Computed values

ordered HgSe$_{0.8}$Te$_{0.2}$ (#119) was studied in revPBE+D3(BJ) (remark: without LO-TO splitting), where its highest Γ-point phonon frequency equals 170 cm-1.
Within PBEsol, InGa2P3 (Imm2) (at 2 GPa) (remark: without LO-TO splitting) is found to have a highest Γ-point phonon frequency of 386 cm-1.
germanium(IV) nitride (Ge$_3$N$_4$) (#220) was studied in PBEsol (remark: without LO-TO splitting), where its highest Γ-point phonon frequency equals 836 cm-1. When Ge3N4 (Fd-3m) is measured, the highest zone-centre phonon is 854 cm⁻¹ (polycrystal, Raman).
A sheet of InSe was studied in WC (remark: without LO-TO splitting), where its highest Γ-point phonon frequency equals 233 cm-1.
Within PET-OMAD-S+D3(BJ) (machine-learned potential), 1T-SnSe2 (P-3m1) (-1.2% biaxial strain in the (0001) plane) (remark: without LO-TO splitting) is found to have a highest Γ-point phonon frequency of 239 cm-1.
Within PET-OMat-S (machine-learned potential), TlCaF$_3$ (#221) (remark: without LO-TO splitting) is found to have a highest Γ-point phonon frequency of 384 cm-1.
Ti$_2$ZnSn (#47) was studied in r2SCAN+rVV10 (remark: without LO-TO splitting), where its highest Γ-point phonon frequency equals 275 cm-1.
Hg$_2$AsCl (#160) was studied in PET-OMat-S (machine-learned potential) (remark: without LO-TO splitting), where its highest Γ-point phonon frequency equals 187 cm-1.
Within EAM (force field), AgCu$_2$Co$_2$ (#160) (remark: without LO-TO splitting) is found to have a highest Γ-point phonon frequency of 274 cm-1.
potassium niobium oxide (KNbO$_3$) (#221) was studied in PBE (remark: without LO-TO splitting), where its highest Γ-point phonon frequency equals 466 cm-1. Measurements on it find a highest zone-centre phonon of 826 cm⁻¹ (cubic, 710 K, LO3 mode, IR reflectance).
Ni$_2$AlSe$_2$ (#139) was studied in SevenNet-l3i5 (machine-learned potential) (remark: without LO-TO splitting), where its highest Γ-point phonon frequency equals 224 cm-1.
InGaSb2 (P3m1) (at 4.5 GPa) was studied in PBEsol (remark: without LO-TO splitting), where its highest Γ-point phonon frequency equals 228 cm-1.
1T-tin(IV) sulfide (biaxially strained by +1% in the (0001) plane) was studied in PBEsol+D3(BJ) (remark: without LO-TO splitting), where its highest Γ-point phonon frequency equals 331 cm-1. In experiments on unstrained SnS2 (P-3m1), the highest zone-centre phonon is 339 cm⁻¹ (single crystal, room-temperature far-infrared reflectivity).
Within PET-OMat-S (machine-learned potential), CoCu (#129) (remark: without LO-TO splitting) is found to have a highest Γ-point phonon frequency of 274 cm-1.
Within PBEsol, GaAl$_2$N$_3$ (#36) ((001) biaxial strain, ε$_∥$ = -2.4%, ε$_⊥$ = 0) (remark: without LO-TO splitting) is found to have a highest Γ-point phonon frequency of 831 cm-1.
Within SevenNet-l3i5 (machine-learned potential), VHfCN (#160) (remark: without LO-TO splitting) is found to have a highest Γ-point phonon frequency of 661 cm-1.
Within GFN1-xTB (tight binding), a sheet of PtSe2 (remark: without LO-TO splitting) is found to have a highest Γ-point phonon frequency of 218 cm-1.
Within PET-OMat-S (machine-learned potential), Al4Te3 (R-3m) (remark: without LO-TO splitting) is found to have a highest Γ-point phonon frequency of 277 cm-1.
rutile titania (P = 3 GPa) was studied in PBE (remark: without LO-TO splitting), where its highest Γ-point phonon frequency equals 786 cm-1. Experimentally, TiO2 (rutile, P42/mnm) at ambient pressure has a highest zone-centre phonon of 24.78 THz (B2g mode, Raman scattering).
Within PET-MAD-S 1.6 (machine-learned potential), HfNb$_2$Mo$_3$N$_6$ (#156) (remark: without LO-TO splitting) is found to have a highest Γ-point phonon frequency of 552 cm-1.
Co$_3$Ni$_3$Cd$_2$N$_2$ (#99) was studied in PET-OMat-S (machine-learned potential) (remark: without LO-TO splitting), where its highest Γ-point phonon frequency equals 581 cm-1.
Within PBEsol, ordered Sn$_{0.5}$Ge$_{0.25}$Si$_{0.25}$O$_2$ (#10) (biaxially strained by -2% in the (001) plane) (remark: without LO-TO splitting) is found to have a highest Γ-point phonon frequency of 845 cm-1.
Within PBEsol, LiBaP (#189) (biaxially strained by +1.6% in the (0001) plane) (remark: without LO-TO splitting) is found to have a highest Γ-point phonon frequency of 284 cm-1.
wurtzite CdSe (P63mc) (+3% uniaxial strain along [0001], other dimensions held) was studied in PBEsol (remark: without LO-TO splitting), where its highest Γ-point phonon frequency equals 172 cm-1.